ZnSrSi₂O₆ (C2/c, No. 15), lattice fixed to that of CaZnSi₂O₆ by PBEsol => computed lowest direct band-gap energy E_dir 4.264 eV
ZrO₂ (zirconium dioxide) (P4₂/nmc, No. 137) by GW (G0W0@PBE) => computed lowest direct band-gap energy E_dir 5.678 eV; vs measured: ZrO2 (tetragonal, P42/nmc): smallest direct gap 5.87 eV (film, nanostructure, 5 nm layers in Al2O3 nanolaminate, Al2O3 absorption subtracted, optical transmission and reflection)
Sr₃AsSb (Pm3̄m, No. 221), 1.5 GPa by PBEsol+D3(BJ) => computed lowest direct band-gap energy E_dir 0.286 eV
ilmenite-type magnesium metagermanate (R3̄, No. 148), 6 GPa by PBE0@PBE => computed lowest direct band-gap energy E_dir 6.888 eV; vs measured: MgGeO3 (Pbca) at ambient pressure: optical gap 5.68 eV (polycrystal, 295 K, diffuse reflectance)
indium gallium phosphide (In₅GaP₆) (Pm, No. 6), -3% [010] uniaxial strain by LDA => computed lowest direct band-gap energy E_dir 0.501 eV
rutile cobalt fluoride by PBEsol => computed lowest direct band-gap energy E_dir 0.320 eV
SnSi₃Ge₄ (P4̄3m, No. 215), -1.5% (111) biaxial strain by B3PW91 => computed lowest direct band-gap energy E_dir 1.295 eV
wolframite-type zinc tungstate, -0.5% (001) biaxial strain by PBEsol => computed lowest direct band-gap energy E_dir 2.797 eV